Calculated properties

compound  symmetry  case  functional  result  observed
La$_{4}$MgOS$_{6}$  P6$_{3}$mc, no. 186  -  PBE  lattice parameter along the a axis 9.552 angstrom; lattice constant c 6.841 angstrom; D$_{calc}$ 4.843 g/cc; mean nearest-neighbour (NN) spacing 2.560 angstrom; min. S–1NN distance 2.573 angstrom; longest S–X distance (X = first-shell neighbor) 2.999 angstrom  -
Rh$_{5}$B$_{4}$  P6$_{3}$/mmc, no. 194  uniaxial [11$\bar{2}$0] strain of -2%  PBEsol  lattice parameter along the a axis 3.304 angstrom; lattice constant c 20.38 angstrom; D$_{calc}$ 9.727 g/cc; mean nearest-neighbour (NN) spacing 2.105 angstrom; min. Rh–1NN distance 2.054 angstrom; longest Rh–X distance (X = first-shell neighbor) 2.296 angstrom  unstrained Rh5B4 (hexagonal, P63/mmc): a = 3.306, c = 20.394 Å, density = 9.6 g/cm³ (theoretical density)
W$_{4}$S$_{3}$Se$_{4}$Te  P3m1, no. 156  -  r2SCAN+D3(BJ)  lattice parameter along the a axis 3.274 angstrom; lattice constant c 25.95 angstrom; D$_{calc}$ 8.787 g/cc; mean nearest-neighbour (NN) spacing 2.498 angstrom  -
1T-SnSe$_{2}$  -  uniaxial [0001] strain of -2.25%  PBE+D3(BJ)  lattice parameter along the a axis 3.855 angstrom; lattice constant c 5.872 angstrom; D$_{calc}$ 6.079 g/cc; mean nearest-neighbour (NN) spacing 2.733 angstrom; min. Se–1NN distance 2.733 angstrom; longest Se–X distance (X = first-shell neighbor) 2.733 angstrom  unstrained SnSe2 (P-3m1): a = 3.81, c = 6.14 Å (single crystal); unstrained SnSe2 (trigonal, P-3m1): density = 6.01 g/cm³
WIrO$_{6}$  P4/mmm, no. 123  -  r2SCAN  lattice parameter along the a axis 5.353 angstrom; lattice constant c 3.776 angstrom; D$_{calc}$ 7.244 g/cc; mean nearest-neighbour (NN) spacing 1.888 angstrom; min. W–1NN distance 1.888 angstrom; longest W–X distance (X = first-shell neighbor) 1.888 angstrom  -
InCuO  C2/c, no. 15  -  r2SCAN  lattice parameter along the a axis 6.915 angstrom; b-axis length 6.446 angstrom; lattice constant c 10.07 angstrom; D$_{calc}$ 5.941 g/cc; mean nearest-neighbour (NN) spacing 2.002 angstrom; β (conventional cell) 104.5 degrees  -
SrCaO$_{2}$  R$\bar{3}$m, no. 166  uniaxial [0001] strain of +1.2%  PBE  lattice parameter along the a axis 3.534 angstrom; lattice constant c 17.61 angstrom; D$_{calc}$ 4.175 g/cc; mean nearest-neighbour (NN) spacing 2.491 angstrom; min. Ca–1NN distance 2.467 angstrom; longest Ca–X distance (X = first-shell neighbor) 2.467 angstrom  -
hexagonal ZnS  -  uniaxial [11$\bar{2}$0] strain of -3%  PBEsol  lattice parameter along the a axis 3.790 angstrom; lattice constant c 6.245 angstrom; D$_{calc}$ 4.258 g/cc; mean nearest-neighbour (NN) spacing 2.307 angstrom; min. S–1NN distance 2.307 angstrom; longest S–X distance (X = first-shell neighbor) 2.318 angstrom  unstrained ZnS (P63mc): a = 3.823 Å (298 K, powder X-ray diffraction); unstrained ZnS (wurtzite 2H, P63mc): density = 4.09 g/cm³ (X-ray density)
BaTb$_{2}$Mn$_{2}$O$_{7}$  C2/m, no. 12  -  PBE+U  lattice parameter along the a axis 5.642 angstrom; b-axis length 19.99 angstrom; lattice constant c 5.577 angstrom; β (conventional cell) 90.10 degrees  a = 5.492, b = 20.149, c = 5.492 Å (diffraction, on the paper's own axes)
Si$_{4}$GeSn$_{3}$  Cmm2, no. 35  -  r2SCAN  lattice parameter along the a axis 8.237 angstrom; b-axis length 8.346 angstrom; lattice constant c 5.931 angstrom; D$_{calc}$ 4.407 g/cc; mean nearest-neighbour (NN) spacing 2.488 angstrom; min. Ge–1NN distance 2.456 angstrom  -
HfZrN$_{2}$  P4/mmm, no. 123  +0.8% biaxial strain parallel to (001)  PBEsol  lattice parameter along the a axis 3.225 angstrom; lattice constant c 4.504 angstrom; D$_{calc}$ 10.56 g/cc; mean nearest-neighbour (NN) spacing 2.252 angstrom; min. N–1NN distance 2.252 angstrom; longest N–X distance (X = first-shell neighbor) 2.280 angstrom  -
Na$_{2}$AlBC$_{2}$  P$\bar{6}$m2, no. 187  at a pressure of 4 GPa  PBEsol  lattice parameter along the a axis 3.135 angstrom; lattice constant c 8.375 angstrom; D$_{calc}$ 2.510 g/cc; mean nearest-neighbour (NN) spacing 2.100 angstrom; min. C–1NN distance 1.810 angstrom; longest C–X distance (X = first-shell neighbor) 1.810 angstrom  -